First-principles data

Compound, Symmetry, Case, Functional, Remark, Result, measured
pyrite-type CdSe2, Pa-3, -, HSE06, -, calculated VBM–CBM gap 1.49 eV, -
Mg3MnRh4, "Pmmm, orthorhombic", -, r2SCAN, -, inverse absorption coefficient α⁻¹ at 30.4 nm from time-dependent density functional theory 19.7 nm; inverse absorption coefficient α⁻¹ at 58.4 nm from time-dependent density functional theory 8.4 nm; R(30.4 nm) from TDDFT 0.62 %; R(58.4 nm) from TDDFT 9.22 %, -
Ti2VO4, "Cmmm, orthorhombic", -, r²SCAN+U, -, compression modulus 174 GPa, -
Tl6TeO6, "R-3, rhombohedral", -, r²SCAN+U, -, maximum phonon frequency ω_max at the Gamma point (no NAC) 635 cm⁻¹; strength of the most intense infrared absorption line normalised to the summed strength of all lines 34 %; maximum IR mode intensity 3325 km/mol per formula unit; summed intensity of all IR-active modes per unit volume 38.98 km/mol per Å³; wavenumber of the most intense infrared absorption band 352 cm⁻¹, -
Hf2Sn, "Pnma, orthorhombic", -, r²SCAN+rVV10, -, crystallographic density Dx 12.39 g/cm^3; ΔE vs. competing phases 24 meV per atom; atomisation energy per atom 6.01 eV atom⁻¹; DOS at the Fermi level 0.63 per eV per atom, -
Tm3Au3Sb4, I-43d, temperature: 300, "Boltzmann equation in PET-OMat, on a structure that the potential relaxed and DFT didn't", -, "mean phonon thermal conductivity κph at room temperature from the Peierls-Boltzmann equation with a learned interatomic potential 0.94 W/(m K); maximum directional lattice thermal conductivity κ_lat at room temperature (BTE with MLIP force constants) 0.94 W/(m K); smallest eigenvalue of κ_lat (ML potential, phonon BTE, T = 300 K) 0.94 W/(m K); MLIP-based Boltzmann-transport lattice thermal conductivity anisotropy (highest/lowest direction) at room temperature 1.00; average isotopically pure lattice thermal conductivity at room temperature (BTE, machine-learning potential) 0.94 W/(m K); phonon ⟨Γ/ω⟩ at room temperature (MLIP, BTE) 2.15 %", -
La5SbTe4, "I4/mmm, tetragonal", -, "derived from Eliashberg theory (on r²SCAN's linear response, with PBEsol's spin-orbit correction)", -, clean-limit depairing current density 0.00 MA/cm², -
SrFeO4, "I41/a, tetragonal", temperature: 300, HSE06, without scattering by spins, "lattice thermal conductivity along the most conductive direction at room temperature from the Boltzmann transport equation with HSE06 2.00 W/(m K); average lattice thermal conductivity without isotope scattering at room temperature from the Boltzmann transport equation using HSE06 1.73 W/(m K); aa component of the lattice thermal conductivity tensor at room temperature (phonon Boltzmann equation, DFT-HSE06) 2.00 W/(m K); κph,b (300 K, HSE06 BTE) 2.00 W/(m K); c-axis lattice thermal conductivity at room temperature from the Boltzmann transport equation with HSE06 1.18 W/(m K)", -
Fe3Rh, "P4/mmm, tetragonal", -, r2SCAN, -, crystallographic density Dx 8.93 g/cm^3; ΔE vs. competing phases -13 meV per atom; atomisation energy per atom 5.02 eV atom⁻¹; DOS at the Fermi level 0.32 per eV per atom, -
Ag2GeS3, "P21/c, monoclinic", -, HSE06, -, calculated minimum direct energy gap 2.14 eV, "Ag2GeS3 (Cmc21): smallest direct gap = 2.13 eV (powder, UV-vis diffuse reflectance)"
wurtsalt ZnZrN2, -, -, r2SCAN, -, "lattice thermal conductivity along the a axis at room temperature from the Boltzmann transport equation with r2SCAN 8.28 W/(m K); BTE-calculated b-direction phonon thermal conductivity κph at room temperature in r2SCAN 8.28 W/(m K); lattice contribution to the c-axis thermal conductivity at room temperature from Boltzmann transport theory at the r2SCAN level 7.34 W/(m K); phonon mean-free-path at a normalised accumulated thermal conductivity of 0.5 at room temperature (Peierls–Boltzmann equation, r²SCAN) 20.9 nm; isotopically pure average lattice thermal conductivity at room temperature (r2SCAN, BTE) 8.15 W/(m K); Γ_4ph/Γ_total of heat-carrying phonons at room temperature (r2SCAN, BTE) 9.8 %", -
ScGa3N4, "Cm, monoclinic", -, HSE06, -, calculated VBM–CBM gap 3.39 eV, -